Calculated properties

r²SCAN gives Ba24Sr7MnO32 in R3m a bulk modulus of 72 GPa.

r²SCAN gives Y16Bi15MnO48 in P1 (remark: the magnetic order is undecided) a largest atomic moment of 3.26 μB, a magnetisation of 0.04 T and a lead of parallel spins over the best other order of 0.0 meV per magnetic atom.

r2SCAN+rVV10 gives Fe8Al3 in R-3m a mean surface energy of the equilibrium shape of 2.367 J/m², a flatness of the equilibrium shape of 1.07, an elongation of the equilibrium shape of 1 and a formation energy of a 5 nm particle of 0.087 eV per atom.

r²SCAN gives W3B2 in I41/amd a net moment of 0.00 μB per atom.

r²SCAN predicts that CdSe2O5 in C2/c, #15 has a volume of 15.2 Å³ per atom. As measured, it has a volume of 14.89 Å³/atom (298 K, diffraction).

DD-r2SCANH with spin-orbit coupling predicts that SrBi2O4 in C2/m, #12 has an excess of the least direct gap over the band gap by DD-r2SCANH of 0.10 eV.

r²SCAN predicts that inverse spinel dizinc stannate in P4_122, #91 has a mean surface energy of the equilibrium shape of 1.27 J/m², a share of the equilibrium shape on its main form of face of 31 %, a flatness of the equilibrium shape of 1, an elongation of the equilibrium shape of 1.09, a sphericity of the equilibrium shape of 0.933 and a formation energy of a 5 nm particle of -1.611 eV per atom.

r2SCAN+rVV10 predicts that Sc3SbO in Pm-3m, #221 has an elongation of the equilibrium shape of 1, a flatness of the equilibrium shape of 1, a share of the equilibrium shape on its main form of face of 39 %, a mean surface energy of the equilibrium shape of 1.015 J/m², a formation energy of a 5 nm particle of -1.505 eV per atom and a sphericity of the equilibrium shape of 0.95.